Within hybrid DFT (HSE06), AlAsO₄ [I4₁md, no. 109] (remark: doubtful: it includes the strain energy of another functional's geometry) is found to have a formation energy of -2.07 eV per atom. In experiments on AlAsO4 (P3121), the formation enthalpy is -1431.1 kJ/mol (298.15 K).
Hg₄SSeTe₂ [P3m1, no. 156] was studied in TM, where its formation energy equals -0.07 eV per atom.
Nb₂Ge [P4/nmm, no. 129] was studied in PET-MAD-S 1.6 (machine-learned potential), where its formation energy equals -0.44 eV per atom.
Ta₂W₂Ru [I4/mmm, no. 139] was studied in vdW-DF2, where its formation energy equals -0.21 eV per atom.
Within DFT (r2SCAN), Pb₂HfZrO₆ [P1, no. 1] is found to have a formation energy of -2.74 eV per atom.
Within PET-MAD-S 1.6 (machine-learned potential), CsRbCa₂Sb₂ [P4mm, no. 99] is found to have a formation energy of -1.02 eV per atom.
Within hybrid DFT (HSE06), CuHf3N4 [Pm-3m] is found to have a formation energy of -1.29 eV per atom.
Fe2P-type Pt₂Ge was studied in DFT-PBEsol, where its formation energy equals -0.38 eV per atom.
Ni₂In [Fd3̄m, no. 227] was studied in DFT (r2SCAN), where its formation energy equals -0.01 eV per atom.
Within MS2, BaPdTe [F4̄3m, no. 216] (remark: doubtful: it includes the strain energy of another functional's geometry) is found to have a formation energy of -0.97 eV per atom.
Within hybrid DFT (HSE06), Sr₂AlTaO₆ [R3̄, no. 148] is found to have a formation energy of -3.18 eV per atom.
ZnAlNO [Pmc2₁, no. 26] was studied in r²SCAN+D3(BJ)-ATM, where its formation energy equals -1.71 eV per atom.
TiNbAl₂ [Fm3̄m, no. 225] was studied in PET-OMAD-S (machine-learned potential), where its formation energy equals -0.17 eV per atom.
Within PET-MAD-S 1.6 (machine-learned potential), Ni3Sn-type LaAl₃ [P6₃/mmc, no. 194] is found to have a formation energy of -0.50 eV per atom. In the lab, LaAl3 (P63/mmc) shows a formation enthalpy of -176 kJ/mol (powder, direct calorimetry).
Within PET-MAD-S 1.6 (machine-learned potential), Sc₂SbSe [R3m, no. 160] is found to have a formation energy of -1.37 eV per atom.
Hf₂AgNi₃Al₂ [P4̄m2, no. 115] was studied in hybrid DFT (HSE06), where its formation energy equals -0.47 eV per atom.
AuTe₂S [Cm, no. 8] was studied in r²SCAN+SOC, where its formation energy equals 0.02 eV per atom.
La₂Fe₃MoC₄ [C222, no. 21] was studied in MACE-MPA-0 (machine-learned potential), where its formation energy equals -0.13 eV per atom.
ScCo₂Sn [Fm3̄m, no. 225] was studied in PET-OMat-S (machine-learned potential), where its formation energy equals -0.41 eV per atom.
Within DFT (LDA), InGaO₃ [R32, no. 155] (remark: doubtful: it includes the strain energy of another functional's geometry) is found to have a formation energy of -2.04 eV per atom.
Pd₂LiCd₅ [Cmmm, no. 65] was studied in hybrid DFT (HSE06) (remark: doubtful: it relaxed to a cell whose proportions differ from the given one's by over 8%), where its formation energy equals -0.39 eV per atom.
YSc₃Al₄Si₄ [Cm, no. 8] was studied in r²SCAN+rVV10 (remark: doubtful: it includes the strain energy of another functional's geometry), where its formation energy equals -0.64 eV per atom.
Within DFT-PBEsol, SrMoO₄ [R3̄m, no. 166] is found to have a formation energy of -2.27 eV per atom. Experimentally, SrMoO4 (I41/a) has a formation enthalpy of -370 kcal/mol (298 K).
TiAlSi [Cmcm] was studied in r²SCAN+SOC, where its formation energy equals -0.51 eV per atom.
Within rMS-RPBEl, AgHgSc2Au4Si4 [Imm2] is found to have a formation energy of -0.34 eV per atom.
Within mBEEF, Nb₃Ge [Pm3̄m, no. 221] is found to have a formation energy of -0.25 eV per atom.
Within PET-OMAD-S (machine-learned potential), ScSb₃SeTe₅ [R3m, no. 160] (remark: doubtful: it includes the strain energy of another functional's geometry) is found to have a formation energy of -0.42 eV per atom.
TaVGe [P4/nmm, no. 129] was studied in DFT (r2SCAN), where its formation energy equals -0.43 eV per atom.
Within hybrid DFT (HSE06), Sc4Fe3Ru [Im-3m] (remark: doubtful: the cell isn't fully relaxed) is found to have a formation energy of -0.21 eV per atom.
CdAl2S4 [R-3m] was studied in rVV10, where its formation energy equals -1.03 eV per atom.
BaSr₂CaS₄ [P2/m, no. 10] was studied in DFT (LDA) (remark: doubtful: it includes the strain energy of another functional's geometry), where its formation energy equals -2.24 eV per atom.
Sc₂GaP [Cmcm, no. 63] was studied in DFT-PBEsol, where its formation energy equals -1.10 eV per atom.